According to DFT (r2SCAN), BaCu2O3SeTi [P1, #1] has a volume of 17 Å³ per atom.
According to hybrid DFT (HSE06), intermetallic Ba2CuZn [R3m, #160] (under 4.5 GPa) has a N(E) within ~0.2 eV of E_F of 0.713 states/eV per atom and an avg. Fermi velocity v_F of 3.731 10⁵ m/s.
At the DD-RSH-CAM level, Pb4SSr2Te5 [C2/m, #12] shows a computed minimum direct band gap of 1.743 eV.
According to r2SCAN+rVV10, the gallium niobium oxide GaNbO4 [Pnc2, #30] has a ΔH_f of -2.6 eV atom⁻¹.
According to hybrid DFT (HSE06), YPdP [P63/mmc] has an elastic constant C44 of 44.68 GPa, a VRH Poisson's ratio of 0.316, an aggregate compressional wave velocity V_P of 5.320 km s⁻¹, a transverse elastic wave velocity in the polycrystal of 2.758 km s⁻¹ and an elastic-constant Debye temperature T_D of 346.6 K.
At the DFT-PBEsol level, L12 Ni3Sn [Pm-3m, #221] ((001) in-plane biaxial strain of +3%) shows a N(E) within ~0.2 eV of E_F of 0.649 states/eV per atom, an avg. Fermi velocity v_F of 1.593 10⁵ m/s, an E_strain of 16.48 meV per atom and a mean in-plane stress (negative in compression) of 6.626 GPa.
According to r2SCAN+SOC, Ir3PtGa4 [P4/mmm] has a ΔH_f of -0.4 eV atom⁻¹.
According to hybrid DFT (HSE06), the lead mercury tin sulfide Pb2HgSnS4 [Pmm2, #25] has a computed band gap of 0.0 eV.
According to TM, the scandium aluminum nitride ScAlN2 [C2/m, #12] (-1% uniaxial deformation along [100]) has a computed band gap of 0.8 eV.
At the DFT-PBEsol level, h-MgO [P63/mmc] (at 2 GPa) shows a volume of 11 Å³ per atom. When MgO (Fm-3m) at ambient pressure is measured, the volume is 9.34 Å³/atom (diffraction).
At the DD-RSH-CAM level, Ga5AlP2As4 [R3] shows a computed band gap of 1.7 eV.
According to DFT (LDA), PtS4Se2Sn2 [P3m1, #156] (remark: doubtful: it includes the strain energy of another functional's geometry) has a ΔH_f of -0.5 eV atom⁻¹.